First-principles data

SiTeS (space group C2/m) by BSE on r2SCAN → S K-edge linear dichroism 0.45 Mb, BSE core-exciton binding energy of the first S K-edge peak -0.8 eV
Y3GaN (space group Pm-3m) by r2SCAN, for the best-conducting or the mean polarisation → interband onset energy (interband ε₂ = 1, best-conducting or average polarisation) 1.06 eV, lowest plasmon energy ħω_p (highest-conductivity or averaged polarization) 0.72 eV
La4S3 (space group Cmmm) by r2SCAN → ρ(300 K) for 8 nm × 8 nm wire (r2SCAN, SOC-corrected where applicable) 51.1 uOhm cm, Drude momentum relaxation time of electrons at 300 K in r2SCAN, with any spin-orbit coupling correction included 12.7 fs, phonon-limited resistivity at 77 K from the Ziman formula (r2SCAN, including any spin-orbit correction) 9.01 uOhm cm, plasma frequency (r2SCAN, with any SOC correction) 2.78 eV, temperature coefficient of resistivity (TCR) due to electron-phonon scattering at 300 K 0.355 % per K, r2SCAN electrical resistivity anisotropy ratio (max/min, including any SOC correction) 2.75
KAlSb4 (space group Pnma) by HSE06 → calculated band gap 0.8 eV
Ca3ZnO (space group I4/mcm) by phonons alone in PBEsol, at 300 K → electron λ_mfp(300 K) 4.2 nm
MgFeO4 (space group Cmcm) by HSE06 → calculated band gap 2.6 eV
YMg30NiO32 (space group P4/mmm) by r2SCAN+U (remark: without scattering by spins) → lattice thermal conductivity along the a axis at 300 K from the Boltzmann transport equation with r2SCAN+U 15.22 W/m-K, lattice thermal conductivity along the b axis at 300 K (BTE, r2SCAN+U) 15.22 W/m-K, r²SCAN+U Boltzmann transport lattice thermal conductivity κ_lat along [001] at 300 K 16.65 W/m-K, largest eigenvalue of κ_lat (r2SCAN+U, phonon BTE, T = 300 K) 16.65 W/m-K, average lattice thermal conductivity of the isotopically pure crystal at 300 K (BTE, r2SCAN+U) 16.02 W/m-K
ZrTaN (space group P4/nmm) by r2SCAN → shear elastic modulus 108 GPa, Young's modulus (Y) 279 GPa
Gd3SbO3 (space group C2/m), temperature: 300 by PBEsol (remark: without scattering by spins) → phonon thermal conductivity κ_ph in the best heat-conducting direction at 300 K (Boltzmann transport, PBEsol functional) 4.23 W/m-K, average κ_L at 300 K without isotope scattering (PBEsol, phonon BTE) 3.07 W/m-K, lattice thermal conductivity along the a axis at 300 K from the Boltzmann transport equation with the PBEsol functional 2.52 W/m-K, κ_ph,b (300 K, PBEsol BTE) 4.23 W/m-K, phonon contribution to the thermal conductivity along c at 300 K (Peierls–Boltzmann equation, GGA-PBEsol) 2.40 W/m-K
TaMn2Pd9(113) surface (space group P4/mmm) by r2SCAN → surface energy per unit area 1.7 J m⁻²
Ni21Ga2B6 (space group Fm-3m) by r2SCAN → ρ_calc 8.56 g/cc, E_compound − E_competing phases -10 meV/atom, cohesive energy E_c 5.11 eV atom⁻¹, DOS at E_F 0.53 per eV per atom
CaSO4 (space group P6222) by r2SCAN+rVV10 → shear elastic modulus 39 GPa, Young's modulus (Y) 99 GPa [experiment: CaSO4 (anhydrite, Cmcm): shear modulus 33.6 GPa (isotropic polycrystalline average), Young's modulus 79 GPa]
Gd3AlO (space group Pm-3m) by r2SCAN, harmonic → lowest optical phonon frequency ω_opt(Γ) in r2SCAN (< 0 if imaginary) 104 1/cm, largest vibrational wavenumber at the Brillouin-zone centre (r2SCAN, LO shift omitted) 396 1/cm, lowest cell-doubling phonon frequency (r2SCAN, negative if imaginary) 33 1/cm, frequency of the leading phonon instability in r²SCAN (negative, 0 if no mode is unstable) 0 1/cm, highest frequency in the r²SCAN phonon dispersion 396 1/cm, avg. phonon freq. (DFT, r2SCAN) 174 1/cm
ThOS (space group P4/nmm) by r2SCAN → V/N 18 Å³ per atom [experiment: volume 17.66 Å³/atom (diffraction)]
ZrCoGe (space group Pnma) by r2SCAN → shear elastic modulus 84 GPa, Young's modulus (Y) 211 GPa
BaNb2O6 (space group Pmma) by r2SCAN → ρ_calc 5.48 g/cc, E_compound − E_competing phases 36 meV/atom, cohesive energy E_c 6.61 eV atom⁻¹ [experiment: BaNb2O6 (orthorhombic): density 5.44 g/cm³ (298 K)]